Computed values

TiNbSi2As2 in No. 99 was studied in PET-OMat-S (machine-learned potential), where its elastic constant C44 equals 78.55 GPa, its Poisson's ratio (Hill average) equals 0.234, its longitudinal speed of sound in a polycrystal equals 6.534 km/s, its transverse speed of sound in a polycrystal equals 3.851 km/s and its elastic Debye temperature equals 502.3 K. Within PET-MAD-S 1.6 (machine-learned potential), BaMg4Sn2Si in No. 123 is found to have an elastic constant C44 of 34.01 GPa, a Poisson's ratio (Hill average) of 0.196, a longitudinal speed of sound in a polycrystal of 4.748 km/s, a transverse speed of sound in a polycrystal of 2.919 km/s and an elastic Debye temperature of 323.3 K. Within SevenNet-l3i5 (machine-learned potential), Zr6CB5 in P4/mmm is found to have an elastic constant C44 of 58.24 GPa, a Poisson's ratio (Hill average) of 0.268, a longitudinal speed of sound in a polycrystal of 7.292 km/s, a transverse speed of sound in a polycrystal of 4.105 km/s and an elastic Debye temperature of 557.5 K. Within MACE-MPA-0 (machine-learned potential), WNi2Ag in No. 123 is found to have an elastic constant C44 of 81.84 GPa, a Poisson's ratio (Hill average) of 0.320, a longitudinal speed of sound in a polycrystal of 4.441 km/s, a transverse speed of sound in a polycrystal of 2.283 km/s and an elastic Debye temperature of 315.7 K. La2CN2O2 in No. 164 was studied in SevenNet-0 (machine-learned potential), where its elastic constant C44 equals 8.51 GPa and its Poisson's ratio (Hill average) equals 0.405. YAuZnAl2 in No. 107 was studied in MACE-MPA-0 (machine-learned potential), where its elastic constant C44 equals 49.65 GPa, its Poisson's ratio (Hill average) equals 0.318, its longitudinal speed of sound in a polycrystal equals 4.514 km/s, its transverse speed of sound in a polycrystal equals 2.332 km/s and its elastic Debye temperature equals 289.8 K. Within MACE-MPA-0 (machine-learned potential), BeMg3O4 in No. 121 is found to have an elastic constant C44 of 97.43 GPa, a Poisson's ratio (Hill average) of 0.298, a longitudinal speed of sound in a polycrystal of 8.732 km/s, a transverse speed of sound in a polycrystal of 4.681 km/s and an elastic Debye temperature of 704.6 K. KIBr2 in No. 194 was studied in rev-vdW-DF2, where its elastic constant C44 equals -0.85 GPa. PbSn2Se3 in P-3m1 was studied in DFT-r2SCAN, where its elastic constant C44 equals 46.64 GPa, its Poisson's ratio (Hill average) equals 0.250, its longitudinal speed of sound in a polycrystal equals 3.722 km/s, its transverse speed of sound in a polycrystal equals 2.148 km/s and its elastic Debye temperature equals 233.8 K. Within PET-MAD-S 1.6 (machine-learned potential), Mg3AuAg2 in No. 123 is found to have an elastic constant C44 of 53.83 GPa, a Poisson's ratio (Hill average) of 0.315, a longitudinal speed of sound in a polycrystal of 3.829 km/s, a transverse speed of sound in a polycrystal of 1.990 km/s and an elastic Debye temperature of 253.8 K. CdHgZn2Te4 in No. 111 was studied in PET-OMAD-S (machine-learned potential), where its elastic constant C44 equals 24.17 GPa, its Poisson's ratio (Hill average) equals 0.324, its longitudinal speed of sound in a polycrystal equals 3.230 km/s, its transverse speed of sound in a polycrystal equals 1.648 km/s and its elastic Debye temperature equals 174.9 K. Within DFT-PBEsol, TiMo2Ir in F-43m is found to have an elastic constant C44 of 103.4 GPa, a Drude plasma energy (mean over directions) of 4.227 eV, a resistivity times mean free path, ρλ (mean over directions) of 10.92 10⁻¹⁶ Ω m², a Poisson's ratio (Hill average) of 0.323, a longitudinal speed of sound in a polycrystal of 5.807 km/s and a transverse speed of sound in a polycrystal of 2.970 km/s. Within PET-OMat-S (machine-learned potential), Zr3CuGa5 in P-62m is found to have an elastic constant C44 of 73.57 GPa, a Poisson's ratio (Hill average) of 0.281, a longitudinal speed of sound in a polycrystal of 4.920 km/s, a transverse speed of sound in a polycrystal of 2.716 km/s and an elastic Debye temperature of 347.8 K. Within PET-OMat-S (machine-learned potential), MgCdSi2Sb4 in I-4 is found to have an elastic constant C44 of 26.61 GPa, a highest zone-centre vibration of the computed cell of 321.8 cm⁻¹, a Poisson's ratio (Hill average) of 0.308, a longitudinal speed of sound in a polycrystal of 3.841 km/s, a transverse speed of sound in a polycrystal of 2.022 km/s and an elastic Debye temperature of 214.0 K. Within PET-MAD-S 1.6 (machine-learned potential), TiPd2Sn in No. 139 is found to have an elastic constant C44 of 58.56 GPa, a Poisson's ratio (Hill average) of 0.391, a longitudinal speed of sound in a polycrystal of 4.325 km/s, a transverse speed of sound in a polycrystal of 1.831 km/s and an elastic Debye temperature of 242.0 K. In experiments on TiPd2Sn (I4/mmm), the Debye temperature is 237 K (polycrystal, calorimetric, low-temperature specific heat). Within PET-OMat-S (machine-learned potential), Sr4Au2N in No. 139 is found to have an elastic constant C44 of 11.63 GPa, a Poisson's ratio (Hill average) of 0.306, a longitudinal speed of sound in a polycrystal of 3.104 km/s, a transverse speed of sound in a polycrystal of 1.642 km/s and an elastic Debye temperature of 175.5 K. Within PET-MAD-S 1.6 (machine-learned potential), Ca2CdSe2F2 in No. 115 is found to have an elastic constant C44 of 27.39 GPa, a Poisson's ratio (Hill average) of 0.286, a longitudinal speed of sound in a polycrystal of 4.623 km/s, a transverse speed of sound in a polycrystal of 2.529 km/s and an elastic Debye temperature of 309.0 K. Within PET-OMat-S (machine-learned potential), La2Zn2GeSn in No. 187 is found to have an elastic constant C44 of 50.09 GPa, a Poisson's ratio (Hill average) of 0.218, a longitudinal speed of sound in a polycrystal of 4.285 km/s, a transverse speed of sound in a polycrystal of 2.574 km/s and an elastic Debye temperature of 289.9 K. PdNi2Al in No. 123 was studied in EAM (force field), where its elastic constant C44 equals 57.72 GPa, its Poisson's ratio (Hill average) equals 0.341, its longitudinal speed of sound in a polycrystal equals 4.386 km/s, its transverse speed of sound in a polycrystal equals 2.156 km/s and its elastic Debye temperature equals 302.4 K. Within PET-OMAD-S (machine-learned potential), HfSeH2 in No. 160 is found to have an elastic constant C44 of 77.84 GPa, a Poisson's ratio (Hill average) of 0.195, a longitudinal speed of sound in a polycrystal of 5.201 km/s, a transverse speed of sound in a polycrystal of 3.200 km/s and an elastic Debye temperature of 464.5 K. HgZnSeTe in No. 156 was studied in PET-OMat-S (machine-learned potential), where its elastic constant C44 equals 10.29 GPa, its Poisson's ratio (Hill average) equals 0.351, its longitudinal speed of sound in a polycrystal equals 2.991 km/s, its transverse speed of sound in a polycrystal equals 1.433 km/s and its elastic Debye temperature equals 154.2 K. MgTaIr2 in No. 139 was studied in PET-OMat-S (machine-learned potential), where its elastic constant C44 equals 110.6 GPa, its Poisson's ratio (Hill average) equals 0.291, its longitudinal speed of sound in a polycrystal equals 4.803 km/s, its transverse speed of sound in a polycrystal equals 2.605 km/s and its elastic Debye temperature equals 345.8 K. Within DFT-PBEsol, CuNiCo4 in F-43m is found to have an elastic constant C44 of 90.99 GPa, a largest spin moment on one atom of 1.749 μB, a Poisson's ratio (Hill average) of 0.332, a longitudinal speed of sound in a polycrystal of 5.827 km/s, a transverse speed of sound in a polycrystal of 2.923 km/s and an elastic Debye temperature of 435.8 K. HfNbWC2 in No. 160 was studied in SevenNet-0 (machine-learned potential), where its elastic constant C44 equals 95.24 GPa, its Poisson's ratio (Hill average) equals 0.368, its longitudinal speed of sound in a polycrystal equals 5.783 km/s, its transverse speed of sound in a polycrystal equals 2.640 km/s and its elastic Debye temperature equals 373.2 K.